## Nb8CN7 [C2/m, No. 12], -1% [100] uniaxial strain
r2SCAN meta-GGA results
DOS near EF (about ±0.4 eV): 0.265 states/eV per atom
E_strained − E_unstrained: 1.639 meV per atom
uniaxial tensile stress (negative in compression): -4.957 GPa

## MnAlO3 [P-1], -2.4% biaxial strain in the (001) plane
DFT (PBE) results
volume: 9 Å³ per atom

## CrB-type calcium monosilicide
SevenNet-0 (machine-learned potential) results
volume: 24 Å³ per atom
experiment: volume = 24.22 Å³/atom (diffraction)

## NaIn intermetallic [C2/m, No. 12]
MS2 results
DOS near EF (about ±0.2 eV): 0.444 states/eV per atom

## AlMoCo6 intermetallic [P-6m2, No. 187]
EAM (force field) results
volume: 12 Å³ per atom

## InGaZnO4 [R3m], +2% biaxial strain in the (0001) plane
r2SCAN meta-GGA results
electron effective mass m*: 0.22 m_0
experiment: unstrained InGaZnO4 (amorphous): electron mass = 0.34 m_e

## lead zirconium titanium oxide Pb3ZrTi2O9 [P4mm, No. 99], (001)-plane biaxial strain: +1.5%
SevenNet-l3i5 (machine-learned potential) results
remark: doubtful: it relaxed to a cell whose proportions differ from the given one's by over 8%
volume: 14 Å³ per atom

## Ta2O5 [Cm], +4.5% shear strain between [100] and [010]
r2SCAN meta-GGA results
calculated energy band gap: 3.5 eV
experiment: unstrained Ta2O5 (phase not stated): band gap = 4.2 eV (300 K)

## Pb2ZnO3 [P4mm]
rev-vdW-DF2 results
calculated energy band gap: 1.5 eV

## rubidium potassium manganese fluoride RbK2Mn2F7 [I4/mmm, No. 139]
DFT (PBE) results
remark: not the ground state
magnetic moment per atom: 0.8 μB/atom

## B20 cobalt monosilicide
r2SCAN meta-GGA results
G_Hill: 133.2 GPa
Young's modulus (Voigt–Reuss–Hill average): 338.7 GPa
elastic constant C11: 420.1 GPa
elastic constant C12: 161.0 GPa
elastic constant C44: 135.6 GPa
νH: 0.272
experiment: C11 = 354.3 GPa (single crystal, 6.5 K, sound velocities), C12 = 131.3 GPa (single crystal, 300 K), C44 = 115.9 GPa (single crystal, 300 K)

## yttrium indium nitride YIn2N3 [P-3m1, No. 164]
DFT (PBE) results
formation energy per atom: -0.3 eV/atom